formula	space group	system	method	V/N [Å3/atom]	expt.
monoclinic hafnium oxide	P2_1/c	(001) in-plane biaxial strain of +1%	PET-OMat-S (machine-learned potential)	11.8	unstrained HfO2 (P21/c): volume = 11.53 Å³/atom (diffraction)
Ti3ZrO8	P-4m2	-	PBE	10.5	-